DFT results

Neutral antisite In on the Y sublattice in tetragonal CoIn5Y [P4/mmm] (28-atom simulation cell, with respect to the elemental phases) was studied in HSE06 (remark: doubtful: it includes the strain energy of another functional's geometry), where its formation energy E_f equals 3.4 eV.

Within HSE06, the (100) surface of CaCu2GeS4 [I-42m] (11.6 Å film) is found to have a mean distance to the closest neighbouring atom of 2.299 Å, a film thickness t from the outermost nuclear positions of 11.33 Å and a smallest interatomic separation of 2.211 Å.

orthorhombic AlAsGaP [Pmm2] was studied in r2SCAN, where its cell parameter a equals 3.936 Å, its lattice parameter b equals 3.936 Å and its length of lattice vector c equals 5.564 Å.

Nb3Br8 [P-3m1] was studied in r²SCAN+D3(BJ), where its cell parameter a equals 7.087 Å, its length of lattice vector c equals 13.04 Å, its mass per unit volume equals 5.376 g cm⁻³, its mean distance to the closest neighbouring atom equals 2.626 Å and its average spacing between neighboring layers equals 6.518 Å. As measured, it has c = 12.93 Å (α). As measured, Nb3Br8 (β, R-3m) has a density of 5.404 g/cm³ (X-ray density).

tetragonal AlCrMoV3 [I4/mmm] was studied in r2SCAN, where its density of electronic states g(E) within roughly 0.4 eV on either side of the Fermi level equals 0.794 states/eV per atom and its excess enthalpy over a mechanical mixture of P4/mmm V3Cr2Al and P4/mmm V3Mo2Al equals 15.71 meV/atom.

A neutral In monovacancy (next to 4 Au, 3 In and 3 Sn) in triclinic Au4In4SbSn3 [P1] (36-atom simulation cell, with respect to the elemental phases) was studied in r2SCAN, where its formation energy E_f equals 0.5 eV.

hexagonal CoSiTi [P-62m] was studied in r2SCAN, where its ΔE_f equals -0.7 eV/atom.

Within PET-MAD-S 1.6 (machine-learned potential), a neutral native Cd interstitial in monoclinic CdS3TeZn3 [Cm] (32-atom simulation cell, with respect to the elemental phases) is found to have a formation energy E_f of 2.7 eV.

Within r2SCAN, substitutional Ge on the Si site (next to 4 Hf, 2 Si and 3 Zr) in orthorhombic ordered Hf0.5Zr0.5Si [Amm2] (on 1 of 12 sublattice sites) is found to have a cell parameter a of 3.747 Å, a lattice parameter b of 3.739 Å, a length of lattice vector c of 9.883 Å, an average distance from the dopant site to its 9 nearest neighbors of 2.727 Å and a per-atom volume change ΔV/V_0 of 0.517 %.

Within GW (G₀W₀@r²SCAN), neutral antisite Se on the Te sublattice (site 1 of 3) in monoclinic ordered PbSe0.25Te0.75 [Pm] (simulation box of 32 atoms) is found to have a calculated widest DOS gap near the Fermi level E_F of 0.581 eV and a calculated energy gap between occupied and unoccupied states of 0.581 eV.

Within mTASK, triclinic MgTiO3 (magnesium titanate) [P-1] is found to have a calculated energy gap of 5.0 eV. In experiments on MgTiO3 (R-3), the band gap is 3.7 eV (298 K).

YMn2Si2 [I4/mmm] was studied in TM, where its density of electronic states g(E) within roughly 0.2 eV on either side of the Fermi level equals 0.533 states/eV per atom, its spin polarization near the Fermi level equals -21.72 % and its maximum site-projected spin moment equals 1.919 Bohr magnetons. In the lab, it shows an ordered moment of 2.4 μB (for Mn, 80 K, neutron powder diffraction).

The (001) surface of orthorhombic CdTe (cadmium telluride) [Pnma] (slab thickness = 7.7 Å) was studied in HSE06 (remark: doubtful: the cells may differ in a second way, such as a distortion that only some of them made, so their differences needn't come from the stated change), where its γ_surf equals 0.1 J m⁻².

Within HSE06, orthorhombic Al4NP2Sb [Pmm2] is found to have a density of electronic states g(E) within roughly 0.4 eV on either side of the Fermi level of 0.049 states/eV per atom.

Within TM, orthorhombic AlBi4PbSr2 [Pmma] is found to have a density of electronic states g(E) within roughly 0.4 eV on either side of the Fermi level of 0.500 states/eV per atom.

The (100) surface of orthorhombic BaCoO3 (barium cobaltite) [Cmcm] (slab thickness = 8.5 Å) was studied in vdW-DF-C09, where its net magnetization equals 0.4 Bohr magnetons per atom.

Within PBEsol, Co2GaGe [Fm-3m] is found to have a ΔE_f of -0.2 eV/atom.

tetragonal Cl5Cs2Ni [I4mm] was studied in HISS, where its maximum site-projected spin moment equals 1.058 Bohr magnetons.

The neutral B interstitial in tetragonal Al2Mg6Sr [P4/mmm] (72-atom simulation cell, with respect to the elemental phases) was studied in MACE-MPA-0 (machine-learned potential), where its formation energy E_f equals 1.0 eV.

Substitutional Na on the Ga site in delafossite copper gallium oxide [R-3m] (doped with 14.3% sodium) was studied in r²SCAN+D4, where its net spin magnetic moment per cell equals 2 Bohr magnetons and its maximum site-projected spin moment equals 0.261 Bohr magnetons.

The (100) surface of orthorhombic BaZnO2 (barium zincate) [Pnma] (slab thickness = 9.0 Å) was studied in HSE06, where its E_vac − E_CBM equals 1.5 eV.

monoclinic CaTa2O6 (calcium metatantalate) [C2/m] was studied in HSE06, where its cell parameter a equals 9.992 Å, its lattice parameter b equals 3.820 Å, its length of lattice vector c equals 7.267 Å, its mass per unit volume equals 6.646 g cm⁻³, its mean distance to the closest neighbouring atom equals 1.922 Å and its interaxial angle β in the conventional cell equals 116.2 deg.

The (100) surface of orthorhombic Ti2C (dititanium carbide) [Pnma] (slab thickness = 14.9 Å) was studied in PBEsol, where its γ_surf equals 2.9 J m⁻².

Within HSE06, a neutral As vacancy (site 1 of 3) in Ga3NAs2 [Pmm2] (24-atom cell, from the pure elements) (remark: doubtful: it includes the strain energy of another functional's geometry) is found to have a formation energy E_f of 2.5 eV.